Computed values

DFT-HSE06 run on rhombohedral Li2ThTe3 in R-3, no. 148 finished: theoretical minimum direct band gap = 2.18 eV
RPBE run on AcRhSi in P213, (110) surface finished: RPBE molecular adsorption energy of N2 = -0.38 eV
DFT-r2SCAN run on cubic Ru2BeSi in Fm-3m, no. 225 finished: crystallographic density Dx = 8.63 g/cm3, E_hull (compound itself excluded from the hull) = -17 meV per atom, cohesion energy = 5.83 eV atom⁻¹, DOS at EF = 0.63 per eV per atom
DFT-r2SCAN run on hexagonal SmMgPd in P-62m, no. 189 (remark: 4f levels left out) finished: theoretical energy band gap = 0.00 eV
DFT-r2SCAN run on M'-YTaO4 in P2/c finished: volume = 12.3 Å³/atom; vs observed: volume 12.25 Å³/atom (diffraction)
DFT-r2SCAN run on cubic SmPtCu4 in F-43m, no. 216 finished: formation energy per atom = -0.39 eV atom⁻¹
DFT-r2SCAN run on orthorhombic SmIr2B2 in Fddd, no. 70 finished: formation energy per atom = -0.85 eV atom⁻¹
DFT-PBE run on cubic AcRh in Pm-3m, no. 221 finished: magnetic moment per atom = 0.00 μB per atom
an optimally tuned hybrid (PBE-based) run on monoclinic Ba2Bi2O5 in P21/c, no. 14 finished: tuned short-range Fock exchange fraction α = 18.7 %, spread Ω of the Wannier function used in the optimal tuning = 1.38 Å²
DFT-PBE run on CsCl-type ScPt finished: formation energy per atom = -1.22 eV atom⁻¹; vs observed: formation enthalpy -209.6 kJ/mol
DFT-r2SCAN run on xenotime erbium phosphate (remark: 4f moments left out) finished: magnetic moment per atom = 0.00 μB per atom
VASP (PBEsol) run on Al-doped Si with a doping level of 10^18.5 cm⁻³ and a growth temperature of 1200 °C finished: base-10 logarithm of the hole concentration per cm³ = 18.50, acceptor binding energy = 0.0310 eV, supersaturation Δμ = -0.360 eV
DFT-r2SCAN run on trigonal Hf2Hg2O in P-3m1, no. 164 finished: crystallographic density Dx = 14.52 g/cm3, E_hull (compound itself excluded from the hull) = 252 meV per atom, cohesion energy = 4.29 eV atom⁻¹, DOS at EF = 0.45 per eV per atom
DFT-r2SCAN run on KSrYF6 in P-6 finished: theoretical minimum direct band gap = 8.14 eV
HSE (32% exact exchange) run on C impurity in Al30Ga18N48 finished: energy referenced to the fully relaxed bulk binaries = 10 meV per cation
DFT-r2SCAN run on trigonal ScIr4In4 in P-3m1, no. 164 finished: volume = 18.2 Å³/atom
Our DFT code (r2SCAN) run on CuGaSe2 with 10^16 beryllium dopant atoms per cubic centimetre, synthesized at 880 °C with the anion share set to 0.62 and the copper share to 1 (remark: in holes, at the solubility limit) finished: log10 of the doping limit in cm⁻³ = 21.01
Quantum ESPRESSO (PBE) run on 20-µm-thick zinc-blende AlGa3N4 drift layer with a doping concentration of 2×10¹⁵ cm⁻³ finished: V_(BR) = 2540 V, critical electric field = 1.67 MV/cm, decimal logarithm of the current density due to tunnelling at breakdown = -8.75 A/cm², field giving 10⁴ impact ionizations per electron per centimeter = 2.53 MV/cm
DFT-HSE06 run on triclinic Ag2SiSe3 in P-1, no. 2 finished: theoretical energy band gap = 2.05 eV
DFT-r2SCAN run on orthorhombic BaBe3O4H2 in Ama2, no. 40 finished: crystallographic density Dx = 4.32 g/cm3, cohesion energy = 5.25 eV atom⁻¹
r2SCAN+rVV10 run on orthorhombic BaGa (010) surface in Cmcm, no. 63 finished: vacuum work function = 2.25 eV
DFT-r2SCAN run on tetragonal HoNiSb2 in P4/nmm, no. 129 (remark: 4f moments left out) finished: magnetic moment per atom = 0.00 μB per atom
DFT-r2SCAN run on tetragonal La2ZnO4 in I4/mmm, no. 139 finished: formation energy per atom = -3.04 eV atom⁻¹
HSE06+D3 run on rhombohedral CsSbO3 in R-3, no. 148 finished: volume = 18.1 Å³/atom
DFT-r2SCAN run on orthorhombic K7AgSc8Cl16F16 (010) surface in Fmm2, no. 42 finished: surface energy γ = 0.42 J/m^2
DD-r2SCANH run on hexagonal boron nitride in P-6m2, no. 187 finished: theoretical energy band gap = 6.85 eV; vs observed: optical gap 6.04 eV (deep-UV cryogenic micro-photoluminescence of the exciton)
DFT-HSE06 run on rhombohedral AgGeCl3 in R3, no. 146 finished: theoretical minimum direct band gap = 3.48 eV
r2SCAN+rVV10 run on tetragonal silver tetraiodomercurate finished: formation energy per atom = -0.29 eV atom⁻¹
DFT-r2SCAN run on Zr2Pt2GaAs in I-42d finished: formation energy per atom = -1.13 eV atom⁻¹
VASP (PBEsol with hybrid band edges) run on SnSe, doped with 10^20 cm⁻³ Na and 10^19.4 cm⁻³ Pb, grown at 300 °C with anion share 1 (remark: in holes, at the solubility limit) finished: log10 of the doping limit in cm⁻³ = 19.42
DFT-HSE06 run on La2MoO6 in I-42m finished: theoretical minimum direct band gap = 5.15 eV; vs observed: band gap 3.65 eV (powder, absorption edge from reflection spectrum)
Our DFT code (r2SCAN) run on Na-doped (10^17.8 cm⁻³) SnS alloyed with 10% SnSe and grown at 400 °C with an anion share of 0.85 finished: base-10 logarithm of the hole concentration per cm³ = 19.67, supersaturation Δμ = -0.483 eV